GaAlB₃N₅ (space group R3m, rhombohedral), under biaxial strain of +0.75% in the (0001) plane; MS0; theoretical direct gap Eg,dir: 3.885 eV
CaTl₂GeSe₄ (space group I4̄2m, tetragonal), in the unit cell of CaTl₂SiSe₄; r2SCAN+rVV10; theoretical direct gap Eg,dir: 0.989 eV
ordered Sr₀.₂₅Ba₀.₇₅S (space group Cmmm, orthorhombic); DFT-HSE06; theoretical direct gap Eg,dir: 3.055 eV
BaPbTi2O6 (space group Pmm2); DFT-HSE06; theoretical direct gap Eg,dir: 3.765 eV
Cd2Mg2SeTe3 (space group R3m); DFT-HSE06; theoretical direct gap Eg,dir: 1.924 eV
tin dioxide (space group I4̄, tetragonal); DD-PBE0; theoretical direct gap Eg,dir: 6.024 eV [experimental value: SnO2 (P42/mnm): band gap 3.5 eV (n-type electrode)]
Li₅PS (space group P4/mmm, tetragonal), uniaxial ε_[001] = +1.6%, ε⊥ = 0; rMGGAC (remark: doubtful: the run may have ended in a false, metastable or unconverged electronic or spin state); theoretical direct gap Eg,dir: 3.024 eV
Cu₂HgSnS₄ (space group I4̄2m, tetragonal), uniaxial ε_[100] = -2.4%, ε⊥ = 0; TPSSh; theoretical direct gap Eg,dir: 0.461 eV [experimental value: unstrained Cu2HgSnS4 (I-42m): band gap 0.83 eV (powder, UV/Vis/NIR diffuse reflectance)]